First-principles data

Calculations on Y2HgSe4 (Fd-3m) with r²SCAN+rVV10 yield a shear modulus of 17 GPa and a Young's modulus of 47 GPa. With r²SCAN+rVV10, we obtain for In3GaTe4 (R3m) a calculated min. direct gap of 0.76 eV. With DFT-HSE06, we obtain for Er6PtBr10 (P-1) (remark: 4f levels left out) a calculated min. direct gap of 1.39 eV and a calculated band gap in the presence of spin-orbit coupling of 1.20 eV. Calculations on interstitial He (He(i)) in Nb3S4 (P63/m) with r²SCAN+rVV10 yield a He–host binding energy for a single guest atom of 0.03 eV, a change in cell volume induced by one extra helium atom of -0.1 Å3 and a difference in total cell magnetic moment (with minus without one interstitial He atom) of 0.00 μ_B. Calculations on Rb6K2Na3InAl4F24 (R3m) with DFT-r2SCAN yield a shear modulus of 23 GPa and a Young's modulus of 60 GPa. Calculations on LaCoSi (P213) with DFT-r2SCAN yield a net spin moment of 0.00 μB per atom. With HSE06+D3, we obtain for GaSi3Se (R3m) a net spin moment of 0.00 μB per atom. With r²SCAN+rVV10, we obtain for B6PoO12 (R-3) a mean atomic volume of 12.1 Å³/atom. With DFT-r2SCAN, we obtain for Sr2Ho3Ir4Ge10 (P4/mbm) a K0 of 110 GPa. With r²SCAN+U, we obtain for Y6V5SiO24 (I-4m2) (remark: the magnetic order is undecided) a net spin moment of 0.03 μB per atom. Calculations on Sc6Nb3C8 (P-31m) with DFT-r2SCAN yield a net spin moment of 0.05 μB per atom. With the study of a molecule's splitting in DFT (RPBE, on a path from the gas that only a learned potential relaxed), we obtain for the (0001) surface of K4MgAu7 (P-3m1) (remark: on (0001)) a RPBE energy barrier for dissociative chemisorption of O2(g) of 0.00 eV. With DFT-r2SCAN, we obtain for RbKHfO2(O2) (C2/c) a mean atomic volume of 17.2 Å³/atom. Calculations on SnGeTe2 (R3m) with the study of doping limits (r²SCAN, against HSE06's band edges) yield a lowest Fermi level attainable by p-type doping, referenced to the VBM of -0.45 eV and an n-type doping limit (E_CBM − EF) of 0.60 eV. With DFT-PBEsol, we obtain for CaMn2O4 (Fdd2) (compare: structure) a V0 (PBEsol) of 11.58 Å³/atom, a formation energy calculated with the PBEsol functional of -2.095 eV/atom and a largest magnetic moment on any atom in GGA-PBEsol of 2.93 μ_B. In experiments on CaMn2O4 (Pbcm), the volume is 10.64 Å³/atom (2 K, diffraction). Calculations on BaAgCuSiS4 (I-4) with DFT-HSE06 yield a calculated band gap of 2.34 eV. Calculations on BaCaH4 (P21/m) with DFT-r2SCAN yield a density of 3.33 g/cm3, a decomposition energy (negative if stable) of 46 meV per atom and an energy of cohesion of 2.85 eV/atom. With r²SCAN+U, we obtain for MnHfO3 (R-3) a net spin moment of 0.00 μB per atom. Calculations on Sr11As6O2 (P-4m2) with DFT-r2SCAN yield a mean atomic volume of 29.4 Å³/atom. Calculations on Ca2Rh2Zn (Immm) with DFT-r2SCAN yield a density of 5.83 g/cm3, a decomposition energy (negative if stable) of -13 meV per atom, an energy of cohesion of 3.79 eV/atom and a density of states at the Fermi energy of 0.45 per eV per atom. Calculations on In2TiTe4 (I-4) with r²SCAN+rVV10 yield a mean atomic volume of 35.2 Å³/atom. Calculations on zinc molybdate (P2/c) with DFT-HSE06 yield a mean atomic volume of 11.0 Å³/atom. Experiment gives ZnMoO4 (P-1) a volume of 14.27 Å³/atom (diffraction). Calculations on BaHgSe2 (Cmc21) with DFT-r2SCAN yield a K0 of 25 GPa. With DFT-r2SCAN, we obtain for HoRhBi (P-62m) (remark: 4f moments left out) a net spin moment of 0.00 μB per atom. Calculations on Cu2Mg9Zn14Te24 (Pm) with DFT-r2SCAN yield an E_f of -0.68 eV/atom. Calculations on Cs2HfI4Br2(110) (Imm2) with r²SCAN+rVV10 (remark: about 0.4 eV more on a face of like energy) yield a semilocal EA of 3.20 eV and an ionization energy (IE) calculated with a semilocal XC functional of 5.67 eV. With DFT-HSE06, we obtain for Pb15PtS32 (I4) a mean atomic volume of 24.1 Å³/atom. With r²SCAN+rVV10, we obtain for Cu2MgSnSe4 (I-42m) a K0 of 62 GPa. Calculations on Mg5Tc2N8 (P1) with DFT-r2SCAN yield an E_f of -0.62 eV/atom. Calculations on pyrochlore lutetium pyrogermanate with DD-RSH-CAM with spin-orbit coupling yield a calculated band gap of 6.66 eV. Calculations on Al2VO5 (Cmcm) with DFT-HSE06 yield a mean atomic volume of 10.0 Å³/atom. Calculations on the (001) surface of Sc2Hf3C2N3 (I4/mmm) with the study of adsorption in HSE06+D4 (starting from r²SCAN's structures) yield a ΔE_ads of H (HSE06-D4) of 0.10 eV.